GW (G₀W₀@r2SCAN) run on SrCaF4 (Cmmm) finished: calculated VBM–CBM gap = 10.3 eV
PBEsol run on ordered Ge2.5Si0.5N4 (F-43m, No. 216), -0.75% (111) biaxial strain (remark: without LO-TO splitting) finished: maximum zone-center phonon frequency (no LO-TO splitting) = 873 1/cm
r2SCAN run on Ta2Ni4Al3Ga3 (I4/mmm) finished: DOS within ~0.4 eV of E_F = 0.402 states/eV per atom
r2SCAN run on LaY3 (P-6m2) finished: DOS within ~0.2 eV of E_F = 1.726 states/eV per atom, average band velocity magnitude at E_F = 2.323 10⁵ m/s, isotropically averaged Drude plasma energy = 2.956 eV, Drude ħω_p (ab-plane component) = 2.785 eV, intraband plasma energy for polarisation parallel to the c axis = 3.272 eV, mean ρ_0 × λ over crystal directions = 16.34 10⁻¹⁶ Ω m²
SCAN+rVV10 run on TiIrRhIn (I-4m2), -1% biaxial strain in the (001) plane finished: average volume per atom = 15 Å³/atom
HSE06 run on MgWS4 (P2/c) finished: calculated minimum direct energy gap = 0.465 eV
r2SCAN run on Ca3Ag2Zn (P2/m, No. 10) finished: DOS within ~0.4 eV of E_F = 0.674 states/eV per atom
rVV10 run on AuI (C2/m, No. 12) finished: cell length a = 7.688 Å, b = 5.902 Å, c lattice constant = 6.379 Å, D_calc = 7.519 g/cm3, mean nearest-neighbor separation = 2.668 Å, lattice parameter β (conventional cell) = 98.75 degrees; vs experiment: AuI (tetragonal, P42/ncm): density = 8.25 g/cm³
optB88-vdW run on ordered SrTe0.25Se0.75 (R-3m, No. 166) finished: CBM effective mass = 0.36 mₑ
HSE06 run on Sc3As2Se (Immm, No. 71) (remark: without LO-TO splitting) finished: maximum zone-center phonon frequency (no LO-TO splitting) = 261 1/cm
rev-vdW-DF2 run on ordered W0.75Mo1.25Ta (Imm2, No. 44) (remark: doubtful: it includes the strain energy of another functional's geometry) finished: formation energy from the elements = -0.1 eV/atom
HSE06 run on Ti3NbRu4 (Pmmm) finished: average volume per atom = 15 Å³/atom
r2SCAN+D3(BJ) run on HgCl (I4/mmm, No. 139) finished: average volume per atom = 27 Å³/atom; vs experiment: volume = 27.35 Å³/atom (diffraction)
PBEsol run on Nb2CrMn (Fm-3m, No. 225) finished: bulk modulus = 230 GPa
r2SCAN run on Co3Si (P6_3/mmc, No. 194), -2.4% strain applied along the [0001] axis finished: avg. transverse strain ε_T = 0.608 %
r2SCAN+D4 run on Sb2O2S (P2_1/m, No. 11) finished: CBM effective mass = 0.85 mₑ